Computed values

AlInSi2S6 in P312 / PET-OMAD-S+D3(BJ) (machine-learned potential) / bulk modulus B: 36 GPa
ordered ScP0.5As0.5 in R-3m, (11-20) face, 5.6 Å film / SCAN+rVV10 / D(E) averaged from about 0.2 eV below to about 0.2 eV above E_F: 0.357 states/eV per atom
ZrSe2I2 in C2/m, sheet, 3 layers / HSE06+D3 / average nearest-neighbour interatomic distance: 2.649 Å / thickness between the outermost atoms: 18.68 Å / mean interlayer spacing ⟨d⟩: 7.211 Å
sodalite-type tetracalcium trialuminate, substitutional copper impurity at the aluminum site, 1 in 12 / rMS-RPBEl / calculated HOMO-LUMO energy gap ΔE_HL: 1.816 eV
lead tin telluride (Pb3SnTe4) in R-3m / r²SCAN / cell parameter a: 4.591 Å / lattice parameter c: 45.06 Å
niobium telluride (Nb3Te4) in P6_3/m / PBEsol / D(E) averaged from about 0.4 eV below to about 0.4 eV above E_F: 0.429 states/eV per atom
CrTiSiN in R3m, (11-20) face, 7.2 Å film / PBEsol (remark: doubtful) / D(E) averaged from about 0.2 eV below to about 0.2 eV above E_F: 0.707 states/eV per atom / spin polarization near the Fermi level: -2.08 % / max. atomic spin moment m_s: 0.886 Bohr magnetons
lanthanum iridium telluride (La6IrTe2) in P-62m / r²SCAN / bulk modulus B: 52 GPa
MnHfAs2O8 in I-4m2, Cl substituting for O (2-fold site), 1 in 24 / r2SCAN+rVV10 (remark: not the ground state) / total magnetization of the cell: 14 Bohr magnetons / max. atomic spin moment m_s: 4.398 Bohr magnetons
Nb-Pt-Cu compound Nb5Pt4Cu in P4/mmm, neutral missing niobium atom (site 3 of 3), 40-atom cell / PBEsol (remark: doubtful) / D(E) averaged from about 0.4 eV below to about 0.4 eV above E_F: 0.753 states/eV per atom
Ta-Rh compound TaRh3, (111)-oriented film, about 11 Å thick, with Pd for the outermost Rh / PBEsol+DMFT / largest screened d-shell local moment in the paramagnetic phase: 0.099 Bohr magnetons / largest instantaneous d-shell moment m_inst: 1.256 Bohr magnetons / quasiparticle mass renormalisation: 1.111
ordered Cd0.5Hg0.5S0.5Se0.5 in P3m1 / Stillinger-Weber (force field) / bulk modulus B: 57 GPa
Ti4VGa5 in P4/mmm / HSE06 / D(E) averaged from about 0.2 eV below to about 0.2 eV above E_F: 0.473 states/eV per atom
ordered Hf0.5Zr0.25Ti0.25S2 in P1, substitutional nitrogen impurity at the sulfur site (site 8 of 8), 1 in 16 / r2SCAN+D3(BJ) (remark: doubtful) / energy of substitution: 1.85 eV
indium(III) antimonide (InSb) in P3m1, substitutional bismuth impurity at the antimony site, 1 in 18 / r²SCAN / cell parameter a: 4.633 Å / lattice parameter c: 7.638 Å / mean dopant-site bond length (CN = 4): 2.900 Å / atomic volume change ΔΩ/Ω_0: 0.863 %
hafnium mononitride (HfN) in P6_3/mmc, (10-10) face, 13.5 Å film / r2SCAN+D3(BJ) (remark: doubtful: it includes the strain energy of another functional's geometry) / surface energy: 2.60 J m⁻²
Sr-La-Ag-Al compound SrLa2Ag2Al7 in C2/m, substitutional cadmium impurity at the silver site, 1 in 6 / r²SCAN / energy of substitution: 0.20 eV
wurtz-stannite Ag2CdSiS4, substitutional germanium impurity at the cadmium site, 1 in 4 / r2SCAN+D3(BJ) / calculated largest gap near E_F: 1.829 eV / calculated HOMO-LUMO energy gap ΔE_HL: 1.829 eV [observed: undoped Ag2CdSiS4 (Pmn21): band gap = 2.56 eV (powder, diffuse reflectance)]
niobium molybdenum selenide (NbMoSe4), neutral missing niobium atom in a sheet, 36-atom cell, from the pure elements / r²SCAN / defect formation energy: 5.60 eV
zirconium iridium platinum silicide (Zr2IrPtSi2) in Pmn2_1 / r2SCAN+SOC / calculated E_g: 0.00 eV
Ni-Cu-Al compound NiCu2Al3 in P4/mmm, substitutional gold impurity at the copper site, 1 in 8 / LDA / D(E) averaged from about 0.4 eV below to about 0.4 eV above E_F: 0.242 states/eV per atom
triiron aluminide (Fe3Al) in Fm-3m, substitutional zinc impurity at the iron site (next to 8 Fe), 1 in 24 / MACE-MPA-0 (machine-learned potential) / energy of substitution: 0.61 eV
mitrofanovite Pt3Te4, substitutional silver impurity at the platinum site (next to 3 Pt and 3 Te), 1 in 12 / WC / D(E) averaged from about 0.4 eV below to about 0.4 eV above E_F: 0.345 states/eV per atom
AcHgO6I in P312, neutral mercury self-interstitial, 27-atom cell, from the pure elements / PBEsol / defect formation energy: 2.09 eV
zirconium vanadium sulfide (Zr3VS8) in R-3m, isolated sheet, 1 layer / r2SCAN+D3(BJ) / workfunction: 6.33 eV
Fe-Co-Pt compound Fe2Co3Pt in P4/mmm / PBEsol+DMFT / largest screened d-shell local moment in the paramagnetic phase: 2.441 Bohr magnetons / largest instantaneous d-shell moment m_inst: 2.703 Bohr magnetons
Sc-Hf-Sn compound ScHfSn in P4/nmm, (100) face, 8.4 Å film / PBEsol / D(E) averaged from about 0.2 eV below to about 0.2 eV above E_F: 1.007 states/eV per atom
HRhS2 in Pmn21, sheet, 1 layer / MACE-MPA-0+D3(BJ) (machine-learned potential) / formation energy: -0.36 eV per atom
Au-Ag-Zn compound Au6Ag2Zn3 in C2/m, (100) face, 9.2 Å film / HSE06 (remark: doubtful) / D(E) averaged from about 0.2 eV below to about 0.2 eV above E_F: 0.299 states/eV per atom
B5N2P2As in I-4m2, Si substituting for B (next to 2 N), 1 in 25 / PET-OMat-S (machine-learned potential) / energy of substitution: 0.95 eV
RbScHgBr6 in P312 / PBEsol / average electron effective mass: 0.63 m_e
GaAl2P2Sb in I-4m2, (100) surface, 4.0 Å film / HSE06 / ionisation energy: 5.27 eV